formula & symmetry & system & method & remark & result & observed \\
\hline
orthorhombic palladium monogermanide & - & under uniaxial strain of -0.75% in the [001] direction & GGA-PBE & - & a 5.874 angstrom; unit-cell parameter b 3.581 angstrom; c-axis length 6.300 angstrom; crystallographic density D$_{x}$ 8.976 g cm⁻³; mean nearest-neighbour distance 2.521 angstrom; shortest Ge–X distance (X in the first shell) 2.521 angstrom & PdGe (Pnma): a = 5.782, b = 3.481, c = 6.259 Å (diffraction, on the paper's own axes) \\
InGaSe$_{2}$ & P6$_{3}$mc, no. 186 & - & PBE+D3 & without LO-TO splitting & highest Γ-point phonon frequency 262 cm⁻¹ & - \\
fluorite-type CoSi2 & Fm-3m & -1.2% uniaxial strain along [111] & GGA-PBEsol & - & mean atomic volume 12.4 Å³ per atom & unstrained CoSi2 (Fm-3m): volume 12.87 Å³/atom (diffraction) \\
Ca3TiCP2 & P-6m2 & - & SevenNet-l3i5 (machine-learned potential) & - & E$_{f}$ -0.48 eV per atom & - \\
bismuth ferrite & R3m, no. 160 & external pressure of 4 GPa & GGA-PBEsol & - & a 5.363 angstrom; c-axis length 6.741 angstrom; crystallographic density D$_{x}$ 9.283 g cm⁻³; mean nearest-neighbour distance 1.973 angstrom; shortest O–X distance (X in the first shell) 1.893 angstrom; first-shell O bond distance (max.) 1.940 angstrom & BiFeO3 (R3c) at ambient pressure: density 8.39 g/cm³ (polycrystal, X-ray) \\
alpha-tin & Fd$\bar{3}$m, no. 227 & uniaxial [001] strain of +1.6%, laterally clamped & SCAN & - & density of states within about 0.2 eV of the Fermi energy 0.108 states/eV per atom & - \\
tungsten phosphide & P$\bar{6}$m2, no. 187 & - & AM05 & - & density of states within about 0.2 eV of the Fermi energy 0.374 states/eV per atom; mean Fermi speed 6.947 10⁵ m/s & - \\
SnAlAsSe & P4/mmm & - & PET-OMat-S (machine-learned potential) & - & compression modulus 63 GPa & - \\
Co$_{2}$Cu & P4/mmm, no. 123 & - & PET-OMat-S (machine-learned potential) & - & wavenumber of the lowest-lying optical phonon at the Brillouin zone centre (negative if imaginary) -125.4 cm⁻¹ & - \\
In5Sb4As & R3m & +1.5% uniaxial strain along [0001] & LDA & - & density of states within about 0.2 eV of the Fermi energy 0.036 states/eV per atom & - \\
RuCo$_{2}$Ni$_{2}$Si$_{10}$ & I4mm, no. 107 & -2.25% (001) biaxial strain & SevenNet-0 (machine-learned potential) & - & ΔE vs. the undeformed cell 2.571 meV atom⁻¹; average in-plane stress (tensile positive) -1.547 GPa & - \\
Ga$_{3}$P$_{2}$As & C222, no. 21 & - & GGA-PBE & - & E$_{f}$ -0.39 eV per atom & - \\
BaCaTi$_{2}$O$_{6}$ & I4mm, no. 107 & - & rigid-ion Morse (force field) & doubtful: it relaxed to a cell whose proportions differ from the given one's by over 8% & Hill shear modulus 95.35 GPa; Hill-averaged Young's modulus 240.6 GPa; Voigt-Reuss-Hill Poisson ratio ν$_{VRH}$ 0.262; polycrystalline longitudinal elastic wave velocity v$_{l}$ 7.656 km/s; shear sound speed (polycrystalline) 4.349 km/s; elastic Debye temperature θ$_{D}$ 626.0 K & - \\
CsN$_{2}$ & I4/mmm, no. 139 & - & LDA & - & wavenumber of the lowest-lying optical phonon at the Brillouin zone centre (negative if imaginary) 177.5 cm⁻¹ & - \\
orthorhombic palladium diselenide & - & - & r2SCAN+rVV10 & without LO-TO splitting & highest Γ-point phonon frequency 230 cm⁻¹ & highest zone-centre phonon 271.5 cm⁻¹ (orthorhombic puckered pentagonal layered, 300 K, Raman) \\
NaLiCr$_{2}$F$_{8}$ & Immm, no. 71 & +2.4% (100) biaxial strain & GGA-PBEsol & - & computed energy band gap 1.45 eV & - \\